In experiments on Mg3P2 (Ia-3), the band gap is 1.6 eV (approximate value). We ran PW91 on magnesium phosphide (Pn-3m, #224) and found that its calculated E_gap is 1.10 eV.
We ran HSE on a (11-20)-oriented In₃GaN₄ surface (R3m, #160) (film 5.2 angstroms in thickness) and found that its calculated E_gap is 1.43 eV.
We ran PBE0@PBE on PbSnO₂ (P4mm, #99) and found that its calculated E_gap is 1.86 eV.
We ran HSE06@PBE on an isolated sheet of In₅GaSe₆ (Cm, #8) (2 layers thick) and found that its calculated E_gap is 1.64 eV.
Measurements on GaAl3O6 (alloy, R-3c) find a band gap of 7.88 eV (film, XPS energy-loss onset). We ran PBE0@PBE on a (11-20)-oriented GaAl₃O₆ surface (R-3, #148) (film 7.3 angstroms in thickness) and found that its calculated E_gap is 5.57 eV.
We ran HSEsol on a (010)-oriented GeSi₅ surface (Imm2, #44) (11.6 Å layer with hydrogen surface passivation) and found that its calculated E_gap is 1.51 eV.
When V2TaNbO8 (C222) is calculated with GGA-PBE, the calculated E_gap is 0.00 eV.
When Ti₂NiPtSi₂ (P-4m2, #115) is calculated with TASK, the calculated E_gap is 0.67 eV.
Measurements on SnO2 (P42/mnm) find a band gap of 3.7 eV (n-type). When a (001)-oriented tetragonal rutile tin dioxide surface (film 4.8 angstroms in thickness) is calculated with PBE0@PBE, the calculated E_gap is 2.75 eV.
We ran B3LYP on In₃P₂As (P3m1, #156) and found that its calculated E_gap is 1.13 eV.
We ran LDA on a (111)-oriented slab of copper (~10 Å thick, outermost Cu replaced by Sb) and found that its calculated E_gap is 0.00 eV.
Experimentally, Si0.5Ge0.5 (alloy, amorphous) has an optical gap of 1.43 eV (film, hydrogenated a-Si,Ge:H, about 50 at.% Ge, magnetron sputtered, Tauc plot). When the (001) surface of SiGe (Pnma) (10.3 Å film, hydrogen-capped) is calculated with GLLB-SC, the calculated E_gap is 1.16 eV.